DFT results

With GW (G0W0 from PBE), we obtain for rhombohedral AlNi₂Ti₂P (R3m, rhombohedral) a theoretical minimum direct band gap of 0.810 eV.
Calculations on rhombohedral sodium bismuth sulfide (NaBiS₂) (R3̄m, rhombohedral) with SevenNet-0 (machine-learned potential) yield a volume per atom of 24 Å^3/atom.
With PBEsol, we obtain for GeScSbSe4 (I-4m2) a density of 5.451 g/cm3, a mean NN distance of 2.724 Å, a length of lattice vector a of 5.550 Å, a c lattice constant of 10.98 Å and an average Sc-site bond length (6 nearest neighbors) of 2.735 Å.
With r2SCAN, we obtain for tetragonal LiInO (P4/mmm, tetragonal) (biaxially strained by -2.25% in the (001) plane) an average DOS within approximately ±0.2 eV of the Fermi level of 0.114 states/eV per atom, an energy relative to the unstrained structure of 8.314 meV/atom and a mean in-plane normal stress in the tension-positive convention of -4.484 GPa.
With r2SCAN, we obtain for rhombohedral potassium lutetium sulfide (KLuS₂) (R3̄m, rhombohedral) (biaxially strained by -1.5% in the (101̄0) plane) a volume per atom of 24 Å^3/atom. In the lab, unstrained KLuS2 (R-3m) shows a volume of 24.61 Å³/atom (301 K, diffraction).
With PBE, we obtain for hexagonal Mn₃YSi₂ (P6/mmm, hexagonal) a length of lattice vector a of 9.039 Å and a c lattice constant of 3.782 Å.
Calculations on monoclinic PdPtIr₂Si₄ (Pm, monoclinic) with SevenNet-l3i5 (machine-learned potential) yield a volume per atom of 15 Å^3/atom.
Calculations on YC2 (P6/mmm) with LDA+SOC yield an average DOS within approximately ±0.2 eV of the Fermi level of 0.396 states/eV per atom and a Fermi velocity averaged over the Fermi surface of 6.579 10⁵ m/s.
Calculations on cadmium telluride (CdTe) (ε = +2.4% along [110], all other strain components zero) with GLLB-SC yield a conduction-band effective mass of 0.08 m_0. In the lab, unstrained CdTe (zincblende, F-43m) shows an electron mass of 0.11 m_e (300 K).
Calculations on monoclinic AuB₃P₃ (Pm, monoclinic) with GFN1-xTB (tight binding) yield a volume per atom of 17 Å^3/atom.
With GFN1-xTB (tight binding), we obtain for fluorite-type cobalt disilicide (biaxially strained by +0.5% in the (001) plane) a volume per atom of 14 Å^3/atom. Measurements on unstrained CoSi2 (Fm-3m) find a volume of 12.87 Å³/atom (diffraction).
With PBEsol, we obtain for trigonal Cd₂SrAs₂ (P3̄m1, trigonal) a density of 6.143 g/cm3, a mean NN distance of 2.792 Å, a length of lattice vector a of 4.432 Å, a c lattice constant of 7.345 Å and an average Cd-site bond length (4 nearest neighbors) of 2.729 Å. Measurements on it find a = 4.46, c = 7.42 Å.
Calculations on hexagonal B₃N₂As (P6₃/mmc, hexagonal) (in the unit cell of B₃N₂P) with rVV10 yield a theoretical minimum direct band gap of 0.216 eV.
With HSE06@PBE, we obtain for orthorhombic AlBN₂ (Pmc2₁, orthorhombic) (uniaxial strain ε = +1% along [100]) a theoretical minimum direct band gap of 6.000 eV.
Calculations on a sheet of AsSbSTe2 (+2% biaxial strain in its plane) with PBE+SOC yield a theoretical minimum direct band gap of 0.734 eV.
With PET-OMAD-S (machine-learned potential), we obtain for tetragonal NbTaS₅ (I4mm, tetragonal) a volume per atom of 33 Å^3/atom.